Q: What does r2SCAN give for Ba2In2O5 (C2/m)?
A: The theoretical electronic band gap is 2.32 eV.
Experiment gives Ba2In2O5 (Ima2) an optical gap of 2.94 eV (at an unstated temperature, by diffuse reflectance spectroscopy, on a polycrystal).